At the TASK level, Ba2Mg3O5 (space group Immm) shows a hole mass (harmonic mean over directions) of 1.046 m_e. At the SevenNet-l3i5+D3(BJ) (machine-learned potential) level, triclinic AsFO (space group P$\bar{1}$) (4 GPa) shows a volume of 13 Å³ per atom. At the LDA level, BaCaW$_{2}$O$_{8}$ (barium calcium tungsten oxide) (space group I$\bar{4}$) shows a volume of 14 Å³ per atom. At the SevenNet-0 (machine-learned potential) level, RhPt5 (space group C2/m) (+3.6% uniaxial strain along [100]) shows an energy relative to the unstrained cell of 5.276 meV/atom and a uniaxial stress, positive in tension of 3.126 GPa. According to PET-OMAD-S (machine-learned potential), tetragonal BeS (space group P4$_{2}$/mnm) has a bulk modulus of 84 GPa. Experimentally, BeS (F-43m) has a bulk modulus of 105 GPa. At the MACE-MPA-0 (machine-learned potential) level, Mg2SiGeAs4 (space group I-4) shows a transverse speed of sound in a polycrystal of 2.425 km/s and an elastic Debye temperature of 278.1 K. According to r²SCAN, rhombohedral CuLuO$_{2}$ (space group R$\bar{3}$m) ((10$\bar{1}$0) plane strained biaxially by -1%) has a volume of 14 Å³ per atom. At the PBEsol level, tetragonal Al$_{3}$LaSi (space group I4mm) shows a resistivity times mean free path, ρλ (in the basal plane) of 16.87 10⁻¹⁶ Ω m², a resistivity times mean free path, ρλ (along c) of 11.20 10⁻¹⁶ Ω m², a Poisson's ratio (Hill average) of 0.330, a longitudinal speed of sound in a polycrystal of 5.412 km/s, a transverse speed of sound in a polycrystal of 2.727 km/s and an elastic Debye temperature of 336.8 K. At the rVV10 level, orthorhombic Br$_{3}$ClV (space group Pmn2$_{1}$) shows a density of states within about 0.2 eV of the Fermi level of 0.931 states/eV per atom, a spin polarisation near the Fermi level of 100 %, a shear modulus (Hill average) of 5.13 GPa, a Young's modulus (Hill average) of 13.26 GPa, a largest spin moment on one atom of 0.931 μB and a Poisson's ratio (Hill average) of 0.293. According to r²SCAN, cubic InMgNiPd (space group F$\bar{4}$3m) has a lattice constant a of 6.290 Å, a density of 8.122 g/cm³ and a mean distance to the nearest neighbour of 2.724 Å. According to HSE06, orthorhombic BaCaMo$_{4}$O$_{8}$ (space group Amm2) has a volume of 12 Å³ per atom. At the MACE-MPA-0+D3(BJ) (machine-learned potential) level, trigonal S$_{7}$Se$_{3}$Sn$_{3}$Ti$_{2}$ (space group P3m1) shows a volume of 22 Å³ per atom. At the MS-PBEl level, β-Br$_{3}$Ti (3 GPa) (remark: doubtful: the k-mesh, or the interpolation on it, may be too coarse) shows a density of states within about 0.2 eV of the Fermi level of 0.483 states/eV per atom, a spin polarisation near the Fermi level of 45.25 % and a largest spin moment on one atom of 0.142 μB. At the r2SCAN+rVV10 level, Ca2Co3Au (space group R-3m) (-2% biaxial strain in the (10-10) plane) shows a net magnetic moment of 0.7 μB per atom. At the SevenNet-0 (machine-learned potential) level, monoclinic Al$_{2}$CaO$_{4}$ (space group P2$_{1}$/m) shows a volume of 11 Å³ per atom. In the lab, Al2CaO4 (P21/c) shows a volume of 12.76 Å³/atom (diffraction). According to SevenNet-0 (machine-learned potential), Cu2Sb-type AlGeMn (under uniaxial strain of +2% in the [001] direction) has a volume of 15 Å³ per atom. In the lab, unstrained AlGeMn (P4/nmm) shows a volume of 15.15 Å³/atom (diffraction). At the HSE06 level, hexagonal GeTiW (space group P$\bar{6}$2m) shows a theoretical band gap of 0.0 eV. According to HSE06, trigonal Br$_{6}$MgRbSc (space group P312) has a theoretical band gap of 4.8 eV. According to HSE06, monoclinic Cl$_{2}$HgO$_{2}$Sr$_{2}$ (space group C2/m) ((001) plane strained biaxially by +1%, remaining dimensions unchanged) has a theoretical smallest direct gap of 5.295 eV. At the LDA+SOC level, trigonal SeSnTe (space group P$\bar{3}$m1) (remark: doubtful) shows a density of states within about 0.2 eV of the Fermi level of 0.704 states/eV per atom. At the PBEsol level, monoclinic Be$_{3}$Cd$_{2}$MgSe$_{6}$ (space group C2) shows a volume of 22 Å³ per atom. At the PBEsol level, tetragonal ordered Ir$_{3}$Si$_{0.5}$Ge$_{0.5}$ (space group I$\bar{4}$2m) (under uniaxial strain of +0.75% in the [001] direction) shows a lowest optical phonon at the zone centre (negative if imaginary) of 66.88 cm⁻¹. At the PET-MAD-S 1.6 (machine-learned potential) level, monoclinic Ag$_{3}$Mg$_{2}$Si$_{4}$Sr$_{2}$Zn (space group Cm) shows a formation energy of -0.3 eV per atom. According to PBEsol, tetragonal CuNa$_{2}$S$_{4}$Sb (space group I$\bar{4}$2m) (remark: doubtful) has a hole mass (harmonic mean over directions) of 0.792 m_e.